1. potassium enneahydridorhenate (K<sub>2</sub>ReH<sub>9</sub>) [P-62m, #189], using the r²SCAN-relaxed structure: r2SCAN0 computed E<sub>g</sub> 7.41 eV
2. CaZn2P2 [P-3m1], on the r2SCAN structure: mTASK computed E<sub>g</sub> 1.73 eV
3. aurous iodide (AuI) [P4<sub>2</sub>/ncm, #138]: HSEsol computed E<sub>g</sub> 2.55 eV
4. CsHoZnTe<sub>3</sub> [Cmcm, #63]: HSE06+D3 (remark: 4f levels left out) computed E<sub>g</sub> 1.94 eV; vs lab value: band gap 2.12 eV (approximate value)
5. Pb<sub>2</sub>NbO<sub>2</sub>(SeO<sub>3</sub>)<sub>2</sub>Cl [P2<sub>1</sub>, #4], using the r²SCAN-relaxed structure: r2SCANh computed E<sub>g</sub> 3.48 eV; vs lab value: Pb2NbO2(SeO3)2Cl (monoclinic): band gap 3.67 eV
6. antimony arsenide (SbAs) [R3m, #160]: HSE06 hybrid DFT computed E<sub>g</sub> 0.00 eV; vs lab value: band gap 0 eV (metallic, no gap)
7. SeO2 [P42/mbc]: HSE06 hybrid DFT computed E<sub>g</sub> 5.14 eV
8. chalcopyrite cadmium tin diarsenide: HSE06 hybrid DFT computed E<sub>g</sub> 0.25 eV; vs lab value: band gap 0.26 eV (chalcopyrite, 0 K)
9. monazite samarium(III) phosphate: HSE06+D3 (remark: 4f levels left out) computed E<sub>g</sub> 7.69 eV
10. LiCu<sub>3</sub>TiS<sub>4</sub> [P-43m, #215], using the r²SCAN-relaxed structure: PBEsol with its own U and V computed E<sub>g</sub> 1.80 eV; vs lab value: band gap 2.23 eV (powder, diffuse reflectance)
11. orthorhombic elemental iodine, cell and ions relaxed in r2SCAN+rVV10: G0W0 from HSE06 computed E<sub>g</sub> 2.20 eV; vs lab value: band gap 1.3 eV
12. dithallium oxide (Tl<sub>2</sub>O) [R-3m, #166]: HSE06 hybrid DFT computed E<sub>g</sub> 1.16 eV